Computed values

When monoclinic Bi4O4SeTe [C2/m, no. 12] is calculated with MACE-MPA-0 (machine-learned potential), the bulk modulus is 86 GPa.
We ran MACE-MPA-0 (machine-learned potential) on CaGdCuO4 [I4mm] (remark: without LO-TO splitting) and found that its highest zone-center phonon is 683 cm-1.
We ran rigid-ion Morse (force field) on rhombohedral Sc2ZnO4 [R3m, no. 160] (remark: without LO-TO splitting) and found that its highest zone-center phonon is 882 cm-1.
When orthorhombic PbSe (lead selenide) [Cmcm, no. 63] is calculated with DFT-r2SCAN, the electron effective mass is 0.15 m_e. In the lab, PbSe (NaCl type, Fm-3m) shows an electron mass of 0.3 m_e (300 K, density-of-states).
We ran GW (G₀W₀@PBE) on 1T-hafnium diselenide ((0001)-plane biaxial strain: +1%) and found that its calculated smallest direct gap is 2.049 eV. Experimentally, unstrained HfSe2 (1T, P-3m1) has a smallest direct gap of 2.02 eV (reflectivity).
We ran PET-OMat-S (machine-learned potential) on orthorhombic FeCoB [Amm2, no. 38] and found that its formation energy is -0.28 eV/atom.
We ran r2SCAN+SOC on a 2D slab of MoO2 (molybdenum dioxide) and found that its ionization potential is 6.89 eV.
When orthorhombic Pb3ZrTi2O9 [Cmm2, no. 35] is calculated with MACE-MPA-0 (machine-learned potential) (remark: without LO-TO splitting), the highest zone-center phonon is 765 cm-1.
We ran DFT-PBE on cubic In3GaP4 [P-43m, no. 215] and found that its lattice constant a is 5.844 Å, its density is 4.476 g/cm³, its mean distance to the nearest neighbour is 2.477 Å, its shortest distance from P to its first shell of neighbours is 2.421 Å and its longest distance from P to its first shell of neighbours is 2.569 Å.
We ran SevenNet-0 (machine-learned potential) on trigonal In2PAs [P3m1, no. 156] and found that its bulk modulus is 50 GPa.
We ran DFT-r2SCAN on trigonal Hf3TiAl2C2 [P3m1, no. 156] ((10-10)-plane biaxial strain: +0.75%) and found that its lattice constant c is 14.28 Å, its density is 8.550 g/cm³, its mean distance to the nearest neighbour is 2.401 Å, its shortest distance from Hf to its first shell of neighbours is 2.239 Å, its longest distance from Hf to its first shell of neighbours is 2.257 Å and its strain normal to the (10-10) plane is -0.314 %.
We ran vdW-DF-C09 on PbAl2HfO6 [R32] and found that its calculated band gap is 2.40 eV.